RuBi4I2 (I4/m): theory against experiment

Lattice constant a: calculated: HSE06+D3 11.92 Å | experiment: 11.839 Å
Lattice constant c: calculated: HSE06+D3 6.747 Å | experiment: 6.697 Å